Simulation summary

Crystal, Symmetry, System, Functional, Remark, Calculated electronic band gap [eV], experimental value
Ce2LaO3, P-3m1, -, DFT (PBEsol), -, 0.00, -
SiGe, P63mc, +3% shear strain between [11-20] and [1-100], GFN1-xTB (tight binding), -, 0.00, "Si0.5Ge0.5 (alloy, amorphous): optical gap = 1.43 eV (film, hydrogenated a-Si,Ge:H, about 50 at.% Ge, magnetron sputtered, Tauc plot)"
tetragonal NaLaHfSnO₆, I4̄, +1.6% uniaxial strain along [110], DFT (PBEsol), -, 3.92, -
Bi2O2S, I4/mmm, -, RPBE, -, 0.88, -
orthorhombic Nb₄CP₃, Pmmm, at 20 GPa, DFT (PBEsol), -, 0.00, -
tetragonal FeGa₂Te₄, P4̄2m, at 3 GPa, DFT (PBE), -, 0.00, -
RhCu3, R-3m, -, DFT (PBE), -, 0.00, -
trigonal TiMo₃Se₄Te₄, P3m1, -2% biaxial strain in the (0001) plane, vdW-DF2, -, 0.00, -
tetragonal Cs₂PdI₆, I4/mmm, -, DFT (PBEsol), -, 0.15, -
tetragonal K₃ZnH₅, I4/mcm, -, HSE06@PBE, -, 4.80, -
zincblende InP, F4̄3m, "+1% biaxial strain in the (001) plane, other dimensions held", GW (G₀W₀@PBE), -, 0.87, "unstrained InP (sphalerite, F-43m): band gap = 1.35 eV (at Γ)"
monoclinic AlB₂N₃, C2/m, -, DFT-LDA, -, 2.78, -
LiTaO3, R-3c, at 4 GPa, HSE06@PBE, -, 5.22, LiTaO3 (R3c) at ambient pressure: band gap = 4.7 eV
monoclinic YAlGa₂N₄, Cm, -, HSEsol, -, 2.55, -
monoclinic Ag₂H₂OSe, Pm, +3% shear strain between [010] and [100], HSE06+D3(BJ), "doubtful: the step to a band edge, which was taken from another method's bands, may not hold here", 0.57, -
monoclinic NbO₂, C2/m, on the lattice of VO2, DFT-LDA, -, 0.00, unstrained NbO2 (I41/a): band gap = 0.88 eV
monoclinic Pt₂Pd₂Si₃Ge, Pm, -, DFT (PBE), -, 0.00, -
WMoSe₃Te, -, "free-standing 2D crystal, +1.5% uniaxial strain along a shortest lattice vector", HSE06@PBE, -, 1.86, -
antiperovskite Ca₃SbN, -, -1% uniaxial strain along [110], DFT (PBE), -, 0.38, -
Ge3SiO8, Cmmm, +1.5% biaxial strain in the (100) plane, DFT-LDA, -, 1.39, -
SbNbBi2Br2, P-6m2, on the lattice of SbNbBi2I2, DFT-LDA, -, 0.00, -
monoclinic PbMg₅S₃Se₃, Cm, at 4 GPa, HSE06@PBE, -, 2.79, -
tetragonal NaBiS₂, P4/mmm, -, PBE+D3(BJ), -, 0.00, "NaBiS2 (alloy, Fm-3m): band gap = 1.4 eV (nanostructure, optical absorption)"
cubic Fe₂GeO₄, Fd3̄m, -, DFT (PBEsol), -, 0.00, "optical gap = 2.3 eV (spinel, single crystal, approximate, optical absorption edge)"
tetragonal ZrO₂, -, +3% uniaxial strain along [001], HSE06@PBE, -, 6.19, "unstrained ZrO2 (tetragonal, P42/nmc): band gap = 5.8 eV"
monoclinic AuGaO₃, C2/c, -, HSE06@PBE, -, 2.84, -
monoclinic HfTi₃Si₄, P2₁/m, +3% biaxial strain in the (001) plane, DFT (PBE), -, 0.00, -
trigonal VNbCN, P3m1, -, DFT (r2SCAN), -, 0.00, -
SrIn2SbP, P63mc, +0.5% uniaxial strain along [0001], PBE0@PBE, "doubtful: the step to a band edge, which was taken from another method's bands, may not hold here", 0.48, -
trigonal SnGe, P3m1, -1% biaxial strain in the (0001) plane, DFT (PBEsol), -, 0.00, -
tetragonal ZrSiTe, P4/nmm, "-3% uniaxial strain along [110], other dimensions held", hybrid DFT (HSE06), -, 0.00, -
Cd2Be2S3Se, Pmm2, -, DFT-LDA, -, 1.40, -